DFT results

Calculations on MnGe2Se4 (Pnma) with r2SCAN meta-GGA yield a maximum on-site magnetic moment of 4.41 μ_B, a magnetic polarization J of 0.00 T and a FM stabilisation energy against the most favourable competing order of -22 meV per magnetic atom.

Calculations on MnNiP (Pnma, #62) with r2SCAN meta-GGA yield a maximum on-site magnetic moment of 3.44 μ_B, a magnetic polarization J of 0.00 T, a modulus of the electron spin polarization P(E_F) of 0.00 % and a FM stabilisation energy against the most favourable competing order of -63 meV per magnetic atom.

With r2SCAN meta-GGA, we obtain for La₂GaSi (P2₁/m, #11) (remark: the magnetic order is undecided) a maximum on-site magnetic moment of 0.07 μ_B, a magnetic polarization J of 0.00 T, a modulus of the electron spin polarization P(E_F) of 5 % and a FM stabilisation energy against the most favourable competing order of -1 meV per magnetic atom.

Calculations on CaUPt2Ge2 (Pmn21) with r2SCAN meta-GGA yield a maximum on-site magnetic moment of 2.23 μ_B, a magnetic polarization J of 0.00 T, a modulus of the electron spin polarization P(E_F) of 0.00 % and a FM stabilisation energy against the most favourable competing order of -27 meV per magnetic atom.

Calculations on SrCaCr(PO4)2 (P-1) with r2SCAN+U yield a maximum on-site magnetic moment of 2.99 μ_B, a magnetic polarization J of 0.00 T and a FM stabilisation energy against the most favourable competing order of -55 meV per magnetic atom.

With r2SCAN meta-GGA, we obtain for Y₄ZnGa₃ (Pmm2, #25) a maximum on-site magnetic moment of 0.10 μ_B, a magnetic polarization J of 0.05 T, a modulus of the electron spin polarization P(E_F) of 24 % and a FM stabilisation energy against the most favourable competing order of 7 meV per magnetic atom.

With r2SCAN meta-GGA, we obtain for double perovskite Sr₂InOsO₆ a maximum on-site magnetic moment of 1.38 μ_B, a magnetic polarization J of 0.00 T and a FM stabilisation energy against the most favourable competing order of -14 meV per magnetic atom. As measured, it has an ordered moment of 1.77 μB (for Os, by neutron diffraction).

With r2SCAN meta-GGA, we obtain for Heusler Ni₂MnSn (Fm3̄m, #225) a maximum on-site magnetic moment of 3.85 μ_B, a magnetic polarization J of 0.95 T, a modulus of the electron spin polarization P(E_F) of 23 % and a FM stabilisation energy against the most favourable competing order of 83 meV per magnetic atom. In the lab, Ni2MnSn (Fm-3m) shows a saturation magnetisation of 0.754 T (full Heusler, approximate value).